Calculated properties

LDA predicts that trigonal Al4Te2SeS in P3 has a m_h* (harmonic average over directions) of 0.334 m₀.

LDA gives trigonal TaTiHfN3 in P3m1 a cell volume per atom of 10.2 Å³/atom.

PBEsol predicts that NaBiSn2O6 in P4/mmm has a formation energy of -1.53 eV/atom.

PBE predicts that orthorhombic NbZr3N4 in Cmmm has a density of electronic states g(E) within roughly 0.2 eV on either side of the Fermi level of 0.377 states/eV per atom.

PBEsol predicts that monoclinic Al4PAsSb2 in Cm (biaxially strained by +2% in the (100) plane) has a longest As bond length in the first coordination shell of 2.587 Å and an out-of-plane strain ε_⊥ for the (100) orientation of -1.063 %.

PBEsol predicts that monoclinic GeHf2N4 in Pm has a cell volume per atom of 14.7 Å³/atom.

PBE gives ZnB2CSi in Pmn21 (+2.4% uniaxial strain along [100]) a calculated band gap of 0.00 eV.

PBEsol gives tetragonal Mn2Sb in P4/nmm (ferromagnetic (110) planes stacked antiferromagnetically) a cell volume per atom of 15.5 Å³/atom. When Mn2Sb (P4/nmm) is measured, the volume is 18.17 Å³/atom (diffraction).

PW91 predicts that cubic NbN in Fm-3m has a density of electronic states g(E) within roughly 0.2 eV on either side of the Fermi level of 0.505 states/eV per atom, a VRH shear modulus G of 123.4 GPa, a Young's modulus (Voigt–Reuss–Hill average) of 326.8 GPa, an elastic stiffness coefficient c11 of 640.9 GPa, an elastic stiffness coefficient c12 of 142.9 GPa and an elastic stiffness coefficient c44 of 73.96 GPa. Experimentally, NbN (Fm-3m) has a shear modulus of 165 GPa (Voigt average of elastic constants measured by neutron scattering), a Young's modulus of 360 GPa (cubic, 298 K), a C11 of 608 GPa (295 K, neutron scattering), a C12 of 134 GPa (295 K, neutron scattering) and a C44 of 117 GPa (295 K, neutron scattering).

PBEsol predicts that rocksalt ScN in Fm-3m has a bulk modulus K of 213 GPa. In the lab, ScN (Fm-3m) shows a bulk modulus of 221 GPa (powder, synchrotron XRD in a diamond anvil cell to 53.9 GPa).

PBEsol predicts that tetragonal Ta2SrLi2Te7 in I4/mmm has a unit cell dimension a of 5.597 Å, a length of lattice vector c of 20.91 Å, a crystal density of 6.879 g/cm³ and a mean distance to the closest neighbouring atom of 2.815 Å.

LDA predicts that rhombohedral FeMnLa2O6 in R-3 (+2% uniaxial deformation along [0001]) (remark: not the ground state) has a density of electronic states g(E) within roughly 0.2 eV on either side of the Fermi level of 0.281 states/eV per atom, a near-E_F spin polarization of -100 % and a maximum local spin moment of 3.784 μ_B.

LDA predicts that an atomically thin sheet of TiZrTe4 has a workfunction of 5.11 eV.

HSE06@PBE gives SnPtS2Se2 in P3m1 (+2.4% uniaxial strain along [1-100]) a calculated minimum vertical band gap of 1.776 eV.

HSE06 gives orthorhombic YbH2 (-1% uniaxial deformation along [100]) (remark: 4f levels left out) a calculated band gap of 3.69 eV.

PET-OMat-S (machine-learned potential) gives CuS in Fm-3m a total-energy difference E − E_P42/mmc of 49.82 meV/atom.